trigonal RbHfOF3 (P-3m1, trigonal) by DFT-HSE06 => total magnetic moment per atom 0.00 μB per atom
cubic Nb-Re-Ga compound NbReGa8 (Pm-3m, cubic) by DFT-r2SCAN => calculated band gap 0.00 eV
rhombohedral zinc palladium fluoride (ZnPdF6) (R-3, rhombohedral) by r²SCAN+rVV10 => enthalpy of formation -1.93 eV atom⁻¹
monoclinic gadolinium chromium carbide (Gd2Cr2C3) (C2/m, monoclinic) by DFT-r2SCAN => volume 13.8 A^3/atom
tetragonal Ti-W-Al compound Ti2WAl (I4/mmm, tetragonal) by DFT-r2SCAN => enthalpy of formation -0.27 eV atom⁻¹
hexagonal cesium vanadium fluoride (CsVF3) (P63/mmc, hexagonal) by r²SCAN+U => mass per unit volume 4.35 g/cm^3, decomposition energy ΔEd (compound minus competing phases) 26 meV/atom
Na2Fe5O8 (C2) by DFT-r2SCAN => calculated band gap 0.76 eV
rhombohedral lithium hafnium nitride (Li2HfN2) (R-3m, rhombohedral) by DFT-r2SCAN => total magnetic moment per atom 0.00 μB per atom
cubic actinium iron aluminum oxide (Ac2FeAlO6) (Fm-3m, cubic) by r²SCAN+U => average linear thermal expansion coefficient at 300 K from r2SCAN+U in the full quasi-harmonic approximation 12.3 ppm/K, degree of cancellation of the positive thermal expansivity contribution by negative-γ phonon modes at T = 300 K (Hubbard-corrected r2SCAN) 0.0 %
tetragonal tungsten chromium phosphide (W5CrP2) (P-4m2, tetragonal) by DFT-r2SCAN => volume 14.2 A^3/atom
monoclinic LiNbI2Br4 (C2, monoclinic) by HSE06 with spin-orbit coupling => Eg,dir − Eg (HSE06+SOC) 0.02 eV, decrease in the HSE06 bandgap on including SOC 0.15 eV
RbOH·2H2O (I4mm) by DFT-r2SCAN => calculated direct band gap 5.66 eV
trigonal BaSi2S5 (P31m, trigonal) by G0W0@r²SCAN => minimum direct G0W0 band gap (r2SCAN starting point) 4.25 eV, Eg,dir − Eg (G0W0 on r2SCAN) 0.09 eV
Li2TiV2O6 (C2/m) by r²SCAN+U => volume 9.9 A^3/atom
InSe (I-42d) by vdW-DF3-opt2 => mass per unit volume 5.40 g/cm^3, decomposition energy ΔEd (compound minus competing phases) 104 meV/atom [lab value: InSe (phase not stated): density = 5.55 g/cm³]
orthorhombic ordered Na0.5Li0.5AuGe (Imm2, orthorhombic) by DFT-r2SCAN => bulk elastic modulus 62 GPa
triclinic titanium tantalum tungsten oxide (TiTaWO6) (P1, triclinic) by r²SCAN+U => largest atom-resolved magnetic moment 1.22 μB, saturation magnetic polarisation Js 0.00 T, magnetic energy difference ΔE = E_other − EFM (lowest-energy other order) -190 meV per magnetic atom
monoclinic lead copper oxide (PbCu2O2) (C2/c, monoclinic) by DFT-r2SCAN => total magnetic moment per atom 0.00 μB per atom
monoclinic francium cobalt oxide (Fr2CoO3) (Cm, monoclinic) by r²SCAN+U => mass per unit volume 6.44 g/cm^3, decomposition energy ΔEd (compound minus competing phases) 22 meV/atom
monoclinic ordered Hf0.5Zr0.5O2 (P21, monoclinic) by DFT-r2SCAN => mass per unit volume 7.91 g/cm^3, decomposition energy ΔEd (compound minus competing phases) -5 meV/atom, cohesive energy Ec 7.67 eV atom⁻¹
RbKCoO3 (Aem2) by r²SCAN+U => mass per unit volume 3.36 g/cm^3, decomposition energy ΔEd (compound minus competing phases) 32 meV/atom
hexagonal Eu(OH)Cl (P63mc, hexagonal) by DFT-PBE => largest atom-resolved magnetic moment 6.69 μB, saturation magnetic polarisation Js 1.06 T, magnetic energy difference ΔE = E_other − EFM (lowest-energy other order) 1 meV per magnetic atom
CaCu5-type YFe5 by DFT-r2SCAN => enthalpy of formation 0.01 eV atom⁻¹
CsFeO2 (P212121) by r²SCAN+rVV10 => largest atom-resolved magnetic moment 3.47 μB, saturation magnetic polarisation Js 0.00 T, magnetic energy difference ΔE = E_other − EFM (lowest-energy other order) -499 meV per magnetic atom [lab value: CsFeO2 (Pbca): ordered moment = 3.9 μB (for Fe, neutron powder diffraction)]
monoclinic LiH2PO4·H2O (P21, monoclinic) by r²SCAN+D4 => mass per unit volume 2.08 g/cm^3, decomposition energy ΔEd (compound minus competing phases) 14 meV/atom
monoclinic manganese iron indium oxide (MnFeIn2O6) (Pc, monoclinic) by a test of r²SCAN+U's magnetic order (no splitting calculated) => mean AM spin splitting at the HSE06 level 0.000 eV
tetragonal sodium lithium oxide (NaLiO) (P4/nmm, tetragonal) by r²SCAN+rVV10 => volume 9.8 A^3/atom
monoclinic K2(ClO2)(ClO4) (P21/m, monoclinic) by DD-r²SCANH => calculated band gap 7.95 eV
trigonal KC3F (P-3m1, trigonal) by r²SCAN+rVV10 => total magnetic moment per atom 0.00 μB per atom
triclinic iron(III) oxide (P-1, triclinic) by a learned potential, which relaxed it where DFT didn't => MLIP-relaxed volume 10.72 A^3/atom, formation energy after relaxation with a machine-learned potential only -1.689 eV atom⁻¹, E_hull (ML potential only, no DFT relaxation) 64 meV/atom
orthorhombic TiIF3 (Cmcm, orthorhombic) by r²SCAN+D4 => enthalpy of formation -2.89 eV atom⁻¹
CrTi3O6 (P1) by r²SCAN+U => volume 10.5 A^3/atom